Calculated properties

crystal  space group  system  functional  remark  result  expt.
Mo1 N2 Ti1  P-3m1, #164  (11-20) facet, 9.9 Å film  GGA-PBE  -  work function 3.41 eV  -
Al4 Cu1 Ir1  I422, #97  -  GGA-PBEsol  -  lowest optical phonon at the zone centre (negative if imaginary) 129.6 cm⁻¹  -
B1 lanthanum monoarsenide  -  neutral vacant As site (Va_{As}), 32-atom cell  GGA-PBE  -  mean outward shift of the defect site's first shell of neighbours 0.090 Å; largest shift of a host atom 0.090 Å  -
ilmenite lithium metaniobate  -  -  MACE-MPA-0 (machine-learned potential)  -  volume 11.7 Å³ per atom  volume 11.26 Å³/atom (diffraction)
Al3 Pb1  Pm-3m, #221  -  LAK  doubtful  density of states within about 0.4 eV of the Fermi level 0.463 states/eV per atom  -
Al1 Ga1 In4 S3 Se3  Cm, #8  -  PBE+D3  doubtful  mean electron effective mass 0.31 electron masses  -
ordered In0.5Ga0.25Sc0.125Al0.125N  C2, #5  -  PET-MAD-S 1.6 (machine-learned potential)  -  transverse speed of sound in a polycrystal 3.432 km/s; elastic Debye temperature 478.0 K  -
MoSi3C4  P3m1  Sb substituting for Si (site 3 of 3), 1 in 12  r2SCAN meta-GGA  -  density of states within about 0.4 eV of the Fermi level 0.307 states/eV per atom  -
Mn1 Ni2 Si1  -  (110) surface slab, about 8 Å thick  DFT-LDA  -  density of states within about 0.2 eV of the Fermi level 0.614 states/eV per atom; spin polarisation near the Fermi level -8.18 %; largest spin moment on one atom 3.550 μB  -
ordered Ge0.25Si0.75O2  P2/m, #10  neutral vacant Ge site (Va_{Ge}), 48-atom cell  GGA-PBEsol  doubtful: the moment doesn't fit the electron count, so bands are partly filled on this k-mesh  net spin moment of the cell 2.974 μB; largest spin moment on one atom 0.299 μB  -
Al1 Co2 Cu2  I4/mmm, #139  (0 0 1) facet, 7.3 Å film  GGA-PBE  -  work function 4.44 eV  -
Nb2 W5  C2/m, #12  (0 0 1) facet, 10.5 Å film  GGA-PBEsol  -  work function 3.96 eV  -